{"compound": "Ga2AlN3", "space_group": "Immm", "system": "[001] axis strained uniaxially by +1%", "method": "HSE06@PBE", "computed bandgap [eV]": 2.47, "expt.": "Ga2AlN3 (alloy, P63mc): band gap 4.09 eV (film, photoluminescence peak)"}
{"compound": "MoSSe", "space_group": "P3m1", "system": "(0001) plane strained biaxially by +0.75%", "method": "HSE06@PBE", "computed bandgap [eV]": 0.94, "expt.": "MoSSe (P3m1): optical gap 1.78 eV (film, 1 layer, 0 K, photoluminescence of the neutral exciton)"}
{"compound": "rutile GeO2", "space_group": "P42/mnm", "method": "GW (G₀W₀@PBE)", "computed bandgap [eV]": 3.28, "expt.": "band gap 4.68 eV (rutile, 10 K, optical absorption)"}
{"compound": "Ge2SeSO6", "space_group": "Pm", "method": "DFT (PBE)", "computed bandgap [eV]": 2.66}
{"compound": "Bi2Se", "space_group": "P-3m1", "system": "(10-10) plane strained biaxially by +3%", "method": "revPBE", "computed bandgap [eV]": 0.00}
{"compound": "NaLiTaNbO6", "space_group": "R3", "system": "[0001] axis strained uniaxially by +2.4%", "method": "HSE06@PBE", "computed bandgap [eV]": 6.22}
{"compound": "Ge3Si5", "space_group": "Pmm2", "method": "PBE0", "computed bandgap [eV]": 1.70}
{"compound": "InGe2SbS5", "system": "sheet", "method": "HSE06@PBE", "computed bandgap [eV]": 1.17}